compound & symmetry & system & functional & remark & result & expt. \\
\hline
hexagonal NiY$_2$SnS$_6$ & #187 & - & PW91 & - & N(E) within ~0.2 eV of E$_F$ 0.318 states/eV per atom & - \\
GdNi5 & P6/mmm & - & PBEsol & - & net spin moment 1.37 Bohr magnetons per atom & saturation moment per atom 1.087 μB (polycrystal, 2 K, SQUID magnetometry up to 7 T) \\
monoclinic AlAg & #12 & (100) biaxial strain, ε = -0.5% & PBE+D4 & - & N(E) within ~0.2 eV of E$_F$ 0.360 states/eV per atom; avg. Fermi velocity v$_F$ 9.300 10⁵ m/s; E$_{strained}$ − E$_{unstrained}$ 0.308 meV per atom; mean in-plane stress (negative in compression) -0.498 GPa & - \\
Sr2TiSnO6 & I4/m & +3% uniaxial strain along [001] & PBE & doubtful & reciprocal of the direction-averaged inverse hole effective mass 1.637 m0 & - \\